DFT results

According to r2SCAN+U, the (0 1 0) orthorhombic NaCu3O2 surface (Ibam) has an ionization potential of 5.00 eV.

According to r2SCAN+rVV10, the (2 0 1) orthorhombic Nd2(CN2)NCl surface (Cmmm) (remark: 4f levels left out) has an ionization potential of 4.23 eV.

At the r²SCAN level, the (0001) hexagonal Sr3AlN3 surface (P6_3/m) shows an ionization potential of 3.41 eV.

According to r2SCAN+rVV10, the (0 0 1) triclinic CeB2O4Cl surface (P-1) has an ionization potential of 5.59 eV.

At the r²SCAN level, the (0 1 0) monoclinic Mg2ZnTe3 surface (Cc) shows an ionization potential of 5.96 eV.

According to r²SCAN, the (120) surface of CaGeO3 perovskite (Pnma) has an ionization potential of 6.84 eV.

At the r²SCAN level, the (0 1 0) α-Mg2V2O7 surface shows an ionization potential of 8.43 eV.

At the r2SCAN+rVV10 level, the (1 0 0) monoclinic Cu2ZnSiTe2S2 surface (C2) shows an ionization potential of 4.77 eV.

At the r2SCAN+D4 level, the (100) surface of α-GeSe (Pnma) shows an ionization potential of 5.01 eV. As measured, it has an ionisation energy of 5.12 eV (orthorhombic layered, (100) face, UPS).

At the r2SCAN+rVV10 level, the (10-10) hexagonal SbCl5 surface (P6_3/mmc) shows an ionization potential of 7.91 eV.

According to r²SCAN, the (11-20) surface of Cs2I3O8(IO3) (P63) has an ionization potential of 6.76 eV.

According to r²SCAN, the (1 0 0) orthorhombic MgZn2Se3 surface (Cmc2_1) has an ionization potential of 6.40 eV.